Simulation summary

When SrTiF6 (R-3m, #166) is calculated with HSE06, the calculated E_g^dir is 6.71 eV.
We ran r2SCAN on Mg2Au (Pnma, #62) (no spin) and found that its formation energy from the elements is -0.52 eV per atom.
We ran r2SCAN on Ba2GaSe3 (C2/m) and found that its formation energy from the elements is -1.78 eV per atom.
When Al2Sn3N4 (P3m1, #156) is calculated with r2SCAN+rVV10, the average volume per atom is 17.3 A^3/atom.
When defect chalcopyrite HgGa2Se4 is calculated with r2SCAN+rVV10, the net magnetic moment μ is 0.00 μ_B/atom.
Experimentally, Al2SiO5 (P-1) has a formation enthalpy of -2590 kJ/mol (298.15 K, solution calorimetry and heat capacities). When kyanite (Al2SiO5) is calculated with HSE06, the formation energy from the elements is -3.06 eV per atom.
When Y2Mn2Te5 (Immm, #71) is calculated with r2SCAN+rVV10, the calculated E_g^dir is 1.09 eV.
We ran r2SCAN+U on AlV(BO3)2 (R-3) and found that its bulk modulus B_0 is 216 GPa.
We ran r2SCAN+U on Ni2TiSiO6 (P6322, #182) and found that its net magnetic moment μ is 0.00 μ_B/atom.
When Sn2OS3 (P-1, #2) is calculated with r2SCAN+rVV10, the average volume per atom is 20.9 A^3/atom.
We ran r2SCAN+rVV10 on RhPS (Pca21, #29) and found that its bulk modulus B_0 is 177 GPa.
We ran r2SCAN on the (10-10) surface of Si2O3F2 (P6mm) and found that its specific surface energy is 1.00 J/m2.
We ran HSE06 on MgB2O4 (I-4, #82) and found that its calculated E_g is 8.59 eV.
We ran r2SCAN+rVV10 on the (100) facet of Sr2Hf3S8 (C2/m, #12) and found that its specific surface energy is 0.45 J/m2.
When AcMnN2 (I-42d, #122) is calculated with r2SCAN, the maximum magnetic moment on an individual atom is 2.87 μ_B, the J_s is 0.00 T, the absolute spin polarisation at the Fermi level is 0.00 % and the energy by which FM order is favored over the best competing order is -122 meV per magnetic atom.
We ran derived from a Pourbaix diagram (r2SCAN, with tabulated energies of ions and oxides) on Ni9Te2S4 (P321) and found that its largest thermodynamic driving force for aqueous decomposition at pH 14 over the −0.2 to 0.2 V potential window, normalized per Ni atom is 0.27 eV.
We ran r2SCAN on Sr3IrO5 (Pnnm, #58) and found that its mass density is 6.76 g/cm³ and its cohesive energy (E_coh) is 5.33 eV per atom.
We ran r2SCAN on Co3ZnGa3 (Pmm2, #25) and found that its formation energy from the elements is -0.16 eV per atom.
We ran r2SCAN on La3B2 (Cmmm, #65) and found that its average volume per atom is 24.9 A^3/atom.
When InGe3N3 (P-3, #147) is calculated with r2SCAN, the calculated E_g is 0.00 eV.
When Ca2CrTiO6 (P21/c, #14) is calculated with r2SCAN+U (remark: the magnetic order is undecided), the net magnetic moment μ is 0.20 μ_B/atom.
When the (010) facet of ordered CoGe0.5Si0.5 (P21, #4) (no spin) is calculated with r2SCAN, the specific surface energy is 1.69 J/m2.
We ran r2SCAN+rVV10 on the (001) facet of Cs8CrO5(N3)3F (P1, #1) (no spin) and found that its specific surface energy is 0.18 J/m2.
We ran r2SCAN+U on ZnFe2F8 (P-4) and found that its average volume per atom is 13.0 A^3/atom.
We ran r2SCAN+rVV10 on WP2Se7 (P21, #4) and found that its net magnetic moment μ is 0.00 μ_B/atom.
We ran r2SCAN+rVV10 on Mn2InTiTe5 (P21/m, #11) (remark: the magnetic order is undecided) and found that its net magnetic moment μ is 1.05 μ_B/atom.
When Fe2RuPdP4 (P-1, #2) is calculated with r2SCAN+rVV10 (remark: the magnetic order is undecided), the maximum magnetic moment on an individual atom is 0.18 μ_B, the J_s is 0.00 T, the absolute spin polarisation at the Fermi level is 4 % and the energy by which FM order is favored over the best competing order is 0.0 meV per magnetic atom.
We ran r2SCAN on Mg7Mn5V4O16 (P-4m2, #115) and found that its average volume per atom is 9.9 A^3/atom.
When Cu3NiO5 (P63/mmc, #194) is calculated with r2SCAN+U, the formation energy from the elements is -0.72 eV per atom.
When Co2Si3 (P-3m1) is calculated with r2SCAN, the formation energy from the elements is -0.37 eV per atom.
Experimentally, NbO2 (tetragonal, I41/a) has a shear modulus of 97.7 GPa (298 K, Hill average from single-crystal constants, ultrasonic pulse). We ran r2SCAN on NbO2 (I41/a) and found that its shear modulus of elasticity is 89 GPa and its Young's modulus of elasticity is 236 GPa.
When RbFeMoO5 (P21, #4) is calculated with r2SCAN, the shear modulus of elasticity is 8 GPa and the Young's modulus of elasticity is 19 GPa.